| Formula | Symmetry | System | Theory | Remark | Result | measured |
|---|---|---|---|---|---|---|
| cubic MoRuNiAl | F4̄3m | on the lattice of TiRuNiAl | WC | - | net moment 0.2 μB/atom | - |
| cubic LiNi₄Sb | F4̄3m | - | r²SCAN | - | computed band gap 0.0 eV | - |
| Li2SrTiO4 | I-42m | - | GGA-PBEsol | - | volume 12 Å³/atom | - |
| hexagonal HfZrGeN | P6̄m2 | on the lattice of HfZrSnN | DFT-LDA | - | density of states within about 0.2 eV of the Fermi level 0.403 states/eV per atom | - |
| cubic MgAgPtZn | F4̄3m | - | SCAN | - | volume 15 Å³/atom | - |
| half-Heusler HfIrAs | - | - | r²SCAN | - | volume 19 Å³/atom | - |
| monoclinic InGaS₂Se | Cm | +0.75% biaxial strain in the (001) plane | GGA-PBEsol | - | lowest optical phonon at the zone centre (negative if imaginary) 28.55 cm⁻¹ | - |
| rhombohedral ordered Cd₀.₂Hg₀.₂Zn₀.₆Se | R3m | - | r2SCAN-L | - | mean electron mass 0.07 m_e | - |
| orthorhombic Na₂PbI₄ | Cmmm | -1.2% biaxial strain in the (001) plane | GGA-PBEsol | - | volume 37 Å³/atom | - |
| tetragonal ordered MgSi₀.₅Ge₀.₅Sb₂ | I4̄ | - | GGA-PBEsol | - | mean electron mass 0.35 m_e | - |
| rhombohedral ordered ZnS₀.₅Se₀.₅ | R3m | - | DD-RSH-CAM | - | computed band gap 3.1 eV | - |
| Rb2SnCd2Te4 | C2/m | - | GGA-PBEsol | - | computed smallest direct gap 1.177 eV | - |
| monoclinic PdNiTe₄ | P2/m | +2.25% shear strain between [001] and [010] | rVV10 | - | density of states within about 0.2 eV of the Fermi level 0.525 states/eV per atom; energy relative to the unstrained cell 1.452 meV/atom; shear stress 0.820 GPa | - |
| beta-Ge3N4 | P63/m | -2% biaxial strain in the (10-10) plane | r²SCAN | without LO-TO splitting | top optical phonon 947 cm-1 | unstrained Ge3N4 (Fd-3m): highest zone-centre phonon 854 cm⁻¹ (polycrystal, Raman) |
| trigonal MgCd₃Zn₂Se₆ | P3m1 | +0.8% biaxial strain in the (11-20) plane | TM | - | computed smallest direct gap 0.989 eV | - |
| KAg3ZrSe4 | P-43m | +1.6% uniaxial strain along [110] | HISS | - | volume 31 Å³/atom | - |
| alpha-lithium oxide | - | +0.8% biaxial strain in the (110) plane | DFT-LDA | - | energy relative to the unstrained cell 0.618 meV/atom; mean in-plane stress, positive in tension 1.581 GPa | - |
| tetragonal RbKS | P4₂/mmc | - | r²SCAN | - | lowest optical phonon at the zone centre (negative if imaginary) 63.00 cm⁻¹; mean lattice thermal conductivity at 300 K 1.696 W/(m K); lattice thermal conductivity across the c axis at 300 K 1.803 W/(m K); lattice thermal conductivity along the c axis at 300 K 1.484 W/(m K); mean lattice thermal conductivity at 300 K with a single isotope of each element 1.701 W/(m K) | - |
| rhombohedral NaICl₆ | R3̄ | - | r²SCAN | - | volume 28 Å³/atom | - |
| orthorhombic CaAg₂GeS₄ | I222 | - | r2SCAN+D3(BJ) | - | computed band gap 0.6 eV | - |
| Cd2Zn2S3Te | R3m | -1% biaxial strain in the (0001) plane | HSE | - | computed band gap 0.4 eV | - |
| cubic CoIn | Pm3̄m | - | GGA-PBEsol | - | volume 14 Å³/atom | - |
| cubic Pt₂AgSn | Fm3̄m | - | GGA-PBEsol | - | energy of formation -0.2 eV/atom | - |
| trigonal Hf₄Al₂CN | P3̄m1 | - | MS-PBEl | - | density of states within about 0.2 eV of the Fermi level 0.354 states/eV per atom | - |